[PET-OMat-S (machine-learned potential)] CoTaSi2 (Pmmm) (remark: without LO-TO splitting): highest-frequency Γ mode without LO–TO splitting = 371 cm⁻¹
[SevenNet-0 (machine-learned potential)] SrSc2HfO6 (Imm2) (remark: without LO-TO splitting): highest-frequency Γ mode without LO–TO splitting = 671 cm⁻¹
[PBE+D3+SOC] trigonal tellurium (P3121), biaxially strained by -2% in the (0001) plane (remark: without LO-TO splitting): highest-frequency Γ mode without LO–TO splitting = 114 cm⁻¹ [lab value: unstrained Te (trigonal, P3121): highest zone-centre phonon 140 cm⁻¹ (300 K, Raman scattering)]
[r2SCAN meta-GGA] LiCa3MgB3N6 (R-3m), biaxially strained by +1.2% in the (0001) plane (remark: without LO-TO splitting): highest-frequency Γ mode without LO–TO splitting = 1776 cm⁻¹
[MACE-MPA-0 (machine-learned potential)] CuSn8Sb (C222) (remark: without LO-TO splitting): highest-frequency Γ mode without LO–TO splitting = 135 cm⁻¹
[DFT (PBEsol)] Mg2CdZnO4 (R-3m) (remark: without LO-TO splitting): highest-frequency Γ mode without LO–TO splitting = 598 cm⁻¹
[PET-OMat-S (machine-learned potential)] TiNb3Cu6Al2 (P-3m1) (remark: without LO-TO splitting): highest-frequency Γ mode without LO–TO splitting = 263 cm⁻¹
[Tersoff (force field)] wurtzite zinc oxide (P63mc), uniaxial strain ∥ [0001]: +1.2% (remark: without LO-TO splitting): highest-frequency Γ mode without LO–TO splitting = 660 cm⁻¹ [lab value: ZnO (P63mc): highest zone-centre phonon 552 cm⁻¹ (the silent B1 mode, at 10 K, by inelastic neutron scattering, on a single crystal)]
[vdW-DF] graphite (carbon) (P63/mmc), biaxially strained by +1% in the (0001) plane (remark: without LO-TO splitting): highest-frequency Γ mode without LO–TO splitting = 1443 cm⁻¹ [lab value: unstrained C (graphite, P63/mmc): highest zone-centre phonon 1587 cm⁻¹ (single crystal, E1u mode, infrared-active)]
[PET-OMAD-S (machine-learned potential)] K2As4S7 (C2/c) (remark: without LO-TO splitting): highest-frequency Γ mode without LO–TO splitting = 380 cm⁻¹
[MACE-MPA-0 (machine-learned potential)] barium tellurate (F-43m) (remark: without LO-TO splitting): highest-frequency Γ mode without LO–TO splitting = 790 cm⁻¹
[PET-MAD-S 1.6 (machine-learned potential)] CsCl-type ScAg (remark: without LO-TO splitting): highest-frequency Γ mode without LO–TO splitting = 162 cm⁻¹
[DFT-LDA] lead bromide (R-3m) (remark: without LO-TO splitting): highest-frequency Γ mode without LO–TO splitting = 126 cm⁻¹
[PET-MAD-S 1.6 (machine-learned potential)] In2Ga3PSb4 (R3m) (remark: without LO-TO splitting): highest-frequency Γ mode without LO–TO splitting = 340 cm⁻¹
[DFT (PBE)] TaSi2 (I4/mmm) (remark: without LO-TO splitting): highest-frequency Γ mode without LO–TO splitting = 338 cm⁻¹
[DFT (PBE)] TiSiN2O (Cc), at the lattice parameters of GeSiN2O (remark: without LO-TO splitting): highest-frequency Γ mode without LO–TO splitting = 976 cm⁻¹
[SevenNet-l3i5 (machine-learned potential)] HfWFe2 (P4/mmm) (remark: without LO-TO splitting): highest-frequency Γ mode without LO–TO splitting = 214 cm⁻¹
[PET-OMat-S (machine-learned potential)] rock salt silicon carbide (Fm-3m) (remark: without LO-TO splitting): highest-frequency Γ mode without LO–TO splitting = 417 cm⁻¹ [lab value: SiC (3-layer polytype, F-43m): highest zone-centre phonon 795 cm⁻¹ (Raman)]
[PET-OMat-S (machine-learned potential)] ScPb2VO6 (P4/mmm) (remark: without LO-TO splitting): highest-frequency Γ mode without LO–TO splitting = 705 cm⁻¹
[rVV10] SnGeSeTe (R3m) (remark: without LO-TO splitting): highest-frequency Γ mode without LO–TO splitting = 163 cm⁻¹
[DFT-LDA] PdReS4 (P2/m) (remark: without LO-TO splitting): highest-frequency Γ mode without LO–TO splitting = 393 cm⁻¹
[PET-OMat-S (machine-learned potential)] Mn3Pd3AsP2 (P-62m) (remark: without LO-TO splitting): highest-frequency Γ mode without LO–TO splitting = 322 cm⁻¹
[DFT (PBEsol)] InGa2BN4 (P3m1) (remark: without LO-TO splitting): highest-frequency Γ mode without LO–TO splitting = 1098 cm⁻¹
[rigid-ion Morse (force field)] tetragonal zirconia, biaxially strained by -1.2% in the (001) plane (remark: doubtful; without LO-TO splitting): highest-frequency Γ mode without LO–TO splitting = 751 cm⁻¹ [lab value: unstrained ZrO2 (tetragonal, P42/nmc): highest zone-centre phonon 648 cm⁻¹ (powder, Raman spectroscopy)]